{"formula": "ordered Cd0.5Hg0.5Br2", "case": "2D sheet, uniaxial strain ε_yy = +3.2%, y in-plane and ⊥ shortest lattice vector", "xc": "PBE", "m_e* [m₀]": 0.48}
{"formula": "wurtzite AlSb", "sg": "P63mc", "measured": "AlSb (F-43m): volume 28.86 Å³/atom (diffraction)", "xc": "PBEsol", "cell volume per atom [Å3/atom]": 29.3}
{"formula": "tantalum(V) oxide (Ta2O5)", "sg": "Pmmn", "case": "ε_[010] = -2.25%, uniaxial", "measured": "unstrained Ta2O5 (Amm2): band gap 4.0 eV (powder, diffuse reflectance)", "xc": "HSE06@PBE", "computed band-gap energy [eV]": 4.23}
{"formula": "iron(III) phosphate (FePO4)", "sg": "Cmcm", "case": "spin-polarized, FM", "xc": "HSE06", "net magnetization [μB per atom]": 0.83}
{"formula": "ordered Sn0.25Si0.75", "sg": "P-4m2", "xc": "WC", "remark": "doubtful: the gap is so narrow that the bands may be crossed or inverted", "computed lowest direct band-gap energy E_dir [eV]": 0.425}
{"formula": "In4Ga3P6As", "sg": "Cm", "case": "shear strain of +3.38% between the [010] and [100] directions", "xc": "PBE+D3(BJ)", "computed lowest direct band-gap energy E_dir [eV]": 0.639}
{"formula": "SnGeSi2O8", "sg": "Cmm2", "case": "-1% uniaxial strain along [100]", "xc": "HSE06@PBE", "computed lowest direct band-gap energy E_dir [eV]": 4.046}
{"formula": "ordered In0.4Ga0.6P0.2As0.8", "sg": "R3m", "xc": "PBEsol", "cell parameter a [Å]": 4.095, "unit cell dimension c [Å]": 50.24, "ρ [g/cm³]": 5.253, "average nearest-neighbor distance [Å]": 2.458, "minimum first-shell coordination distance d_min of Ga [Å]": 2.353, "longest center-to-vertex distance in the Ga coordination polyhedron [Å]": 2.490}
{"formula": "WPb2", "sg": "P6222", "case": "-1% isotropic strain within the (0001) plane", "xc": "EAM (force field)", "E_strained − E_unstrained [meV/atom]": 3.096, "average in-plane stress (tensile positive) [GPa]": -1.948}
{"formula": "sinoite (disilicon dinitride oxide)", "case": "ε_[100] = -2%, uniaxial", "xc": "LDA", "remark": "without LO-TO splitting", "ω_max(Γ) [cm^-1]": 1103}
{"formula": "ordered In0.4Ga0.2Al0.4P", "sg": "Cm", "case": "-3% equibiaxial strain in (001), other strain components zero", "xc": "GFN1-xTB (tight binding)", "E_strained − E_unstrained [meV/atom]": 23.02, "average in-plane stress (tensile positive) [GPa]": -5.652}
{"formula": "Mn6PtAl2", "sg": "P-62m", "case": "at 10 GPa", "xc": "PBEsol", "remark": "doubtful", "cell volume per atom [Å3/atom]": 11.3}
{"formula": "MgCd3S4", "sg": "Amm2", "case": "-3% uniaxial strain along [001]", "xc": "PBE", "E_strained − E_unstrained [meV/atom]": 2.002, "σ (uniaxial, tension positive) [GPa]": -0.773}
{"formula": "Sr3ZrTi2O9", "sg": "Cmmm", "case": "-1.5% biaxial strain in the (001) plane", "xc": "LDA", "m_e* [m₀]": 0.57}
{"formula": "ordered W0.5Mo0.5S3", "sg": "P4mm", "xc": "PBE", "remark": "doubtful: it includes the strain energy of another functional's geometry", "enthalpy of formation [eV per atom]": -0.09}
{"formula": "CaMn2SbBi", "sg": "P3m1", "case": "ε_[11-20] = -1.6%, uniaxial", "xc": "LDA", "highest spin magnetic moment among all atomic sites [μ_B]": 3.228}